{"compound": "NiCr2ZrO6", "space_group": "P2/c", "method": "r2SCAN+U+rVV10", "cell volume per atom [A^3/atom]": 10}
{"compound": "Pb2S", "space_group": "P-3", "method": "r2SCAN+rVV10", "enthalpy of formation [eV/atom]": -0.4}
{"compound": "ThC", "space_group": "Cmcm", "method": "DFT-r2SCAN", "remark": "the magnetic order is undecided", "magnetic moment [μB/atom]": 0.2}
{"compound": "ZnV2O6", "space_group": "Pbcn", "method": "DFT-HSE06", "calculated E_g [eV]": 3.5, "observed": "ZnV2O6 (C2/m): band gap 2.09 eV (powder, diffuse reflectance)"}
{"compound": "LaMn2P4", "space_group": "I4/mmm", "method": "DFT-r2SCAN", "B_0 [GPa]": 108}
{"compound": "CeFeAl3Si", "space_group": "P2_1/m", "method": "DFT-HSE06", "calculated E_g [eV]": 0.0}
{"compound": "GeTcO4", "space_group": "Cmmm", "method": "r2SCAN, from the elastic constants", "polycrystalline longitudinal sound velocity [km/s]": 7.96, "polycrystalline transverse sound velocity [km/s]": 4.27, "elastic Debye temperature [K]": 630}
{"compound": "FeGa (101) surface", "space_group": "Pnma", "method": "DFT-r2SCAN", "work function Φ [eV]": 4.2}
{"compound": "Ba2La2NbAs5", "space_group": "P-1", "method": "DFT-r2SCAN", "cell volume per atom [A^3/atom]": 32}
{"compound": "CmCr2Si2C", "space_group": "P4/mmm", "method": "DFT-r2SCAN", "ρ_calc [g/cm^3]": 8.20, "energy above the convex hull of competing phases [meV per atom]": 4, "E_coh per atom [eV/atom]": 5.02, "Fermi-level density of states [per eV per atom]": 0.32}
{"compound": "Fe2Ni2Ir", "space_group": "Cmcm", "method": "DFT-r2SCAN", "ρ_calc [g/cm^3]": 11.62, "energy above the convex hull of competing phases [meV per atom]": 49, "E_coh per atom [eV/atom]": 5.26, "Fermi-level density of states [per eV per atom]": 0.41}
{"compound": "Li3Mg2Ni2RuO8 (201) surface", "space_group": "Cmm2", "method": "DFT-r2SCAN", "remark": "may be polar", "surface formation energy [J m⁻²]": 1.3}
{"compound": "ordered Ga0.8Al0.2As", "space_group": "I-4", "method": "DFT-r2SCAN", "modulus of elasticity in shear [GPa]": 47, "E-modulus [GPa]": 116}
{"compound": "Co2Mo2Te2O13", "space_group": "P1", "method": "r2SCAN+U+rVV10", "ρ_calc [g/cm^3]": 4.33, "energy above the convex hull of competing phases [meV per atom]": 212}
{"compound": "Zn2InCrS5", "space_group": "Pm", "method": "r2SCAN+rVV10", "remark": "the magnetic order is undecided", "largest atomic magnetic moment [Bohr magnetons]": 2.87, "magnetic polarization J [T]": 0.19, "lowest energy among non-FM spin configurations, referenced to FM [meV per magnetic atom]": 0.0}
{"compound": "CoHfSnO6", "space_group": "P2_12_12", "method": "r2SCAN+U+rVV10", "ρ_calc [g/cm^3]": 7.61, "energy above the convex hull of competing phases [meV per atom]": 113}
{"compound": "half-Heusler YPdSb", "method": "DFT-HSE06", "calculated E_g [eV]": 0.4}
{"compound": "TlGeTe (0001) surface", "space_group": "R-3m", "method": "r2SCAN+rVV10", "work function Φ [eV]": 5.3}
{"compound": "CuHfO3", "space_group": "P6_3mc", "method": "r2SCAN+U", "ρ_calc [g/cm^3]": 8.37, "energy above the convex hull of competing phases [meV per atom]": 186}
{"compound": "Cu5Ti5Ta4VO25", "space_group": "P21", "method": "DFT-r2SCAN", "modulus of elasticity in shear [GPa]": 37, "E-modulus [GPa]": 95}
{"compound": "Zn6Mn2As2Te5 (001) surface", "space_group": "I-4m2", "method": "r2SCAN+rVV10", "surface formation energy [J m⁻²]": 0.6}
{"compound": "SrCu3SbO5", "space_group": "P222_1", "method": "DFT-r2SCAN", "enthalpy of formation [eV/atom]": -1.4}
{"compound": "BaCu3NbO5", "space_group": "Pc", "method": "DFT-r2SCAN", "enthalpy of formation [eV/atom]": -1.9}
{"compound": "ZrTa3B6", "space_group": "Amm2", "method": "DFT-r2SCAN", "enthalpy of formation [eV/atom]": -0.9}
{"compound": "Ti3CTe", "space_group": "I4/mcm", "method": "r2SCAN+rVV10", "enthalpy of formation [eV/atom]": -0.6}
{"compound": "NiTe2 (210) surface", "space_group": "Pnnm", "system": "no spin", "method": "r2SCAN+rVV10", "work function Φ [eV]": 4.8, "observed": "NiTe2 (P-3m1): work function 4.5 eV (single crystal, (0001) face, 300 K, low-energy cutoff in two-photon photoemission)"}
{"compound": "Ti4MoOs3", "space_group": "Im-3m", "method": "the RPA on formation and cohesion (on r2SCAN's orbitals)", "remark": "from hcp Ti", "formation energy from exact exchange plus RPA correlation (EXX+RPA) [eV/atom]": -0.53}
{"compound": "TiTaBi2", "space_group": "Cm", "method": "r2SCAN+rVV10", "enthalpy of formation [eV/atom]": -0.1}
{"compound": "pseudocubic Si3P4", "space_group": "P-43m", "method": "r2SCAN+rVV10", "enthalpy of formation [eV/atom]": -0.1}
{"compound": "Ba3SiSe5", "space_group": "I4/mcm", "method": "DFT-r2SCAN", "enthalpy of formation [eV/atom]": -1.8}
{"compound": "YPSe3", "space_group": "P2_1/c", "method": "r2SCAN+rVV10", "calculated E_g [eV]": 1.6}
{"compound": "In2SiTe5", "space_group": "Cc", "method": "r2SCAN+rVV10", "ρ_calc [g/cm^3]": 5.40, "energy above the convex hull of competing phases [meV per atom]": 46, "E_coh per atom [eV/atom]": 3.10}